Compound  Symmetry  System  Functional  Remark  Result  lab value
Mg6SiSn2  Immm  -  HSE06  doubtful: the step to a band edge, which was taken from another method's bands, may not hold here  computed band gap 0.39 eV  -
ZrS2  P21/c  -  PBEsol  -  formation energy -1.58 eV/atom  ZrS2 (P-3m1): formation enthalpy = -576.9 kJ/mol, or -1.993 eV per atom (at 298 K)
CdGeSe2  R3m, no. 160  isolated sheet, 1 ML  LDA  doubtful: it includes the strain energy of another functional's geometry  formation energy -0.07 eV/atom  -
Bi2Te3  R-3m, no. 166  -  HSE06@PBE  -  computed smallest direct gap 0.528 eV  smallest direct gap = 0.18 eV
ordered Ga0.4Al0.6As  R3m, no. 160  (11-20)-oriented surface, 4.1 Å thin film  LDA  -  ionization potential 5.54 eV  -
Hf4TiS10  C2/m  -  LDA  doubtful: the gap is so narrow that the bands may be inverted  electron effective mass 0.69 m_e  -
AgSbS3  C2/m, no. 12  -  PBEsol  -  hole mass (harmonic mean over directions) 0.364 m_e  -
ordered SnS1.5Se0.5  P3m1, no. 156  point defect Al(Sn) (next to 3 S and 3 Se), 12.5% Al substitution  PBEsol+D3(BJ)  -  computed widest gap near the Fermi level 0.407 eV; computed gap between filled and empty levels 0.000 eV  -